Calculated properties

Formula & Symmetry & Case & Functional & Remark & Result & experiment \\
\hline
Ta2NbN3 & P-6, #174 & under biaxial strain of -1% in the (0001) plane & DFT-PBEsol & - & volume 11.1 Å³/atom & - \\
TiSi7C8 & P3m1, #156 & -4.5% (0001) biaxial strain, out-of-plane dimension fixed & DFT-PBE & - & computed band gap 0.48 eV & - \\
BaHfSi3O9 & P-6c2, #188 & under biaxial strain of +0.8% in the (0001) plane & PET-MAD-S 1.6 (machine-learned potential) & - & energy relative to the unstrained cell 0.939 meV/atom; mean in-plane stress, positive in tension 1.328 GPa & - \\
Li3SrGaTe4 & P-43m, #215 & - & DFT (LDA) & - & volume 29.6 Å³/atom & - \\
cadmium(II) chloride & - & ultrathin sheet, uniaxial ΔL/L0 = +3% along the in-plane direction orthogonal to a shortest lattice vector & DFT-PBEsol & - & mean distance to the nearest neighbour 2.615 Å; height between the outermost atoms 2.827 Å; shortest distance from Cl to its first shell of neighbours 2.615 Å; longest distance from Cl to its first shell of neighbours 2.664 Å; transverse strain in the plane -0.936 % & - \\
MnCoAlSi & F-43m, #216 & uniaxially strained by +0.75% along [111] & PET-OMat-S (machine-learned potential) & - & volume 11.2 Å³/atom & - \\
In2AuP3 & P3m1, #156 & - & DFT-PBEsol & - & bulk modulus 74 GPa & - \\
magnesium metatitanate & I4/mcm, #140 & at 2 GPa & MACE-MPA-0 (machine-learned potential) & - & volume 10.6 Å³/atom & MgTiO3 (R-3) at ambient pressure: volume 10.25 Å³/atom (diffraction) \\
ZrVPt2Si2 & Pmn2_1, #31 & FM ordering & DFT-PBE & - & volume 15.5 Å³/atom & - \\
SnSi2O6 & C2, #5 & - & DFT (LDA) & doubtful: it includes the strain energy of another functional's geometry & energy of formation -2.60 eV/atom & - \\
NiPd & P-6m2, #187 & - & revPBE & - & net moment 0.53 μB/atom & - \\
HfVO4 & I-4m2 & - & DFT-r2SCAN & - & density of states within about 0.2 eV of the Fermi level 0.560 states/eV per atom; spin polarisation near the Fermi level 100 %; largest spin moment on one atom 1.078 μB & - \\